First-principles data

ordered ZnSnAs1.5P0.5 (C2, monoclinic) by Boltzmann equation in r2SCAN+rVV10 -> ratio of coherence conductivity κc to total lattice thermal conductivity κL at 300 K (BTE with the r2SCAN functional) 0.54 %, r2SCAN Boltzmann-transport lattice thermal conductivity anisotropy (highest/lowest direction) at 300 K 1.11, smallest eigenvalue of the κL tensor at 300 K (r2SCAN-BTE) 17.53 W/m·K, ⟨Γ/ω⟩ (phonon BTE, r2SCAN, 300 K) 1.05 %, average κL at 300 K (BTE, r2SCAN) 18.55 W/m·K [experiment: ZnSnAs1.5P0.5 (alloy, I-42d): thermal conductivity = 2.8 W/(m K) (300 K, flash thermal diffusivity)]
BeAl2SiO6 (P21/c, monoclinic) by Boltzmann equation in r2SCAN -> ratio of coherence conductivity κc to total lattice thermal conductivity κL at 300 K (BTE with the r2SCAN functional) 3.14 %, r2SCAN Boltzmann-transport lattice thermal conductivity anisotropy (highest/lowest direction) at 300 K 1.50, smallest principal value of the lattice thermal conductivity tensor at 300 K calculated with the r²SCAN functional 22.0 W/m·K, ⟨Γ/ω⟩ (phonon BTE, r2SCAN, 300 K) 0.62 %, average κL at 300 K (BTE, r2SCAN) 26.45 W/m·K
anti-La2O3-type Mg3Sb2 by Boltzmann equation in r2SCAN+rVV10 -> ratio of coherence conductivity κc to total lattice thermal conductivity κL at 300 K (BTE with the r2SCAN functional) 8.74 %, r2SCAN Boltzmann-transport lattice thermal conductivity anisotropy (highest/lowest direction) at 300 K 1.02, smallest eigenvalue of the κL tensor at 300 K (r2SCAN-BTE) 1.54 W/m·K, ⟨Γ/ω⟩ (phonon BTE, r2SCAN, 300 K) 6.02 %, average κL at 300 K (BTE, r2SCAN) 1.55 W/m·K [experiment: thermal conductivity = 1.4 W/(m K) (300 K, lattice part, undoped p-type, approximate)]
MgAl2SiP4 (Pmc21, orthorhombic) by Boltzmann equation in r2SCAN+rVV10 -> ratio of coherence conductivity κc to total lattice thermal conductivity κL at 300 K (BTE with the r2SCAN functional) 1.26 %, r2SCAN Boltzmann-transport lattice thermal conductivity anisotropy (highest/lowest direction) at 300 K 1.07, smallest eigenvalue of the κL tensor at 300 K (r2SCAN-BTE) 28.04 W/m·K, ⟨Γ/ω⟩ (phonon BTE, r2SCAN, 300 K) 0.44 %, average κ_lat (r2SCAN+vdW, 300 K) 29.2 W/m·K
In4TeSe2 (Pnnm, orthorhombic) by Boltzmann equation in r2SCAN+rVV10 -> ratio of coherence conductivity κc to total lattice thermal conductivity κL at 300 K (BTE with the r2SCAN functional) 15.45 %, r2SCAN Boltzmann-transport lattice thermal conductivity anisotropy (highest/lowest direction) at 300 K 2.22, smallest eigenvalue of the κL tensor at 300 K (r2SCAN-BTE) 0.54 W/m·K, ⟨Γ/ω⟩ (phonon BTE, r2SCAN, 300 K) 3.48 %, average κL at 300 K (BTE, r2SCAN) 0.81 W/m·K
antifluorite magnesium germanide (Fm-3m, cubic) by Boltzmann equation in r2SCAN -> ratio of coherence conductivity κc to total lattice thermal conductivity κL at 300 K (BTE with the r2SCAN functional) 2.10 %, r2SCAN Boltzmann-transport lattice thermal conductivity anisotropy (highest/lowest direction) at 300 K 1.00, smallest eigenvalue of the κL tensor at 300 K (r2SCAN-BTE) 10.12 W/m·K, ⟨Γ/ω⟩ (phonon BTE, r2SCAN, 300 K) 1.14 %, r²SCAN-calculated mean κph at 300 K 10.12 W/m·K [experiment: thermal conductivity = 0.0628 W/(cm K)]
wollastonite-2M (calcium metasilicate) by Boltzmann equation in r2SCAN -> ratio of coherence conductivity κc to total lattice thermal conductivity κL at 300 K (BTE with the r2SCAN functional) 16.95 %, ⟨Γ/ω⟩ (phonon BTE, r2SCAN, 300 K) 1.98 %
Bi2SeS2 (Pnma, orthorhombic) by Boltzmann equation in r2SCAN+rVV10 -> ratio of coherence conductivity κc to total lattice thermal conductivity κL at 300 K (BTE with the r2SCAN functional) 14.90 %, ⟨Γ/ω⟩ (phonon BTE, r2SCAN, 300 K) 3.82 %, average κL at 300 K (BTE, r2SCAN) 1.23 W/m·K [experiment: thermal conductivity = 0.87 W/(m K) (polycrystal, 99% dense, 295 K, less the electrons' part, laser flash)]
Ca3Ga4O9 (Cmm2) by Boltzmann equation in r2SCAN -> ratio of coherence conductivity κc to total lattice thermal conductivity κL at 300 K (BTE with the r2SCAN functional) 36.00 %, ⟨Γ/ω⟩ (phonon BTE, r2SCAN, 300 K) 3.10 %
magnesium cobaltite (MgCo2O4) (Pnma, orthorhombic) by Boltzmann equation in r2SCAN -> ratio of coherence conductivity κc to total lattice thermal conductivity κL at 300 K (BTE with the r2SCAN functional) 4.57 %, r2SCAN Boltzmann-transport lattice thermal conductivity anisotropy (highest/lowest direction) at 300 K 3.88, smallest eigenvalue of the κL tensor at 300 K (r2SCAN-BTE) 6.77 W/m·K, ⟨Γ/ω⟩ (phonon BTE, r2SCAN, 300 K) 1.17 %, average κL at 300 K (BTE, r2SCAN) 14.21 W/m·K
HfAs2S2 (P-3m1, trigonal) by Boltzmann equation in r2SCAN+rVV10 -> ratio of coherence conductivity κc to total lattice thermal conductivity κL at 300 K (BTE with the r2SCAN functional) 0.00 %, mean phonon Γ/ω (r2SCAN+vdW, 300 K) 1.5 %
Mg3BiSb5 (I212121, orthorhombic) by Boltzmann equation in r2SCAN+rVV10 -> ratio of coherence conductivity κc to total lattice thermal conductivity κL at 300 K (BTE with the r2SCAN functional) 4.99 %, r2SCAN Boltzmann-transport lattice thermal conductivity anisotropy (highest/lowest direction) at 300 K 1.85, smallest eigenvalue of the κL tensor at 300 K (r2SCAN-BTE) 1.26 W/m·K, ⟨Γ/ω⟩ (phonon BTE, r2SCAN, 300 K) 1.43 %, average κL at 300 K (BTE, r2SCAN) 1.78 W/m·K
LiMoO2 (P-1, triclinic) by Boltzmann equation in r2SCAN -> ratio of coherence conductivity κc to total lattice thermal conductivity κL at 300 K (BTE with the r2SCAN functional) 6.75 %, r2SCAN Boltzmann-transport lattice thermal conductivity anisotropy (highest/lowest direction) at 300 K 2.91, smallest eigenvalue of the κL tensor at 300 K (r2SCAN-BTE) 4.11 W/m·K, ⟨Γ/ω⟩ (phonon BTE, r2SCAN, 300 K) 3.30 %, average κL at 300 K (BTE, r2SCAN) 8.51 W/m·K
Mg2Sn2AsP3 (C2) by Boltzmann equation in r2SCAN+rVV10 -> ratio of coherence conductivity κc to total lattice thermal conductivity κL at 300 K (BTE with the r2SCAN functional) 0.51 %, r2SCAN Boltzmann-transport lattice thermal conductivity anisotropy (highest/lowest direction) at 300 K 1.26, smallest eigenvalue of the κL tensor at 300 K (r2SCAN-BTE) 12.76 W/m·K, ⟨Γ/ω⟩ (phonon BTE, r2SCAN, 300 K) 0.81 %, average κ_lat (r2SCAN+vdW, 300 K) 14.2 W/m·K
CdSb2 (P21/c, monoclinic) by Boltzmann equation in r2SCAN+rVV10 -> ratio of coherence conductivity κc to total lattice thermal conductivity κL at 300 K (BTE with the r2SCAN functional) 4.05 %, r2SCAN Boltzmann-transport lattice thermal conductivity anisotropy (highest/lowest direction) at 300 K 1.45, smallest eigenvalue of the κL tensor at 300 K (r2SCAN-BTE) 2.22 W/m·K, ⟨Γ/ω⟩ (phonon BTE, r2SCAN, 300 K) 2.03 %, average κL at 300 K (BTE, r2SCAN) 2.63 W/m·K
InGaAs2 (Pna21) by Boltzmann equation in r2SCAN+rVV10 -> ratio of coherence conductivity κc to total lattice thermal conductivity κL at 300 K (BTE with the r2SCAN functional) 0.85 %, r2SCAN Boltzmann-transport lattice thermal conductivity anisotropy (highest/lowest direction) at 300 K 1.06, smallest eigenvalue of the κL tensor at 300 K (r2SCAN-BTE) 14.26 W/m·K, ⟨Γ/ω⟩ (phonon BTE, r2SCAN, 300 K) 0.81 %, average κ_lat (r2SCAN+vdW, 300 K) 14.7 W/m·K [experiment: In0.5Ga0.5As (alloy, F-43m): thermal conductivity = 0.05 W/(cm K) (polycrystal, lattice part, minimum of the alloy series)]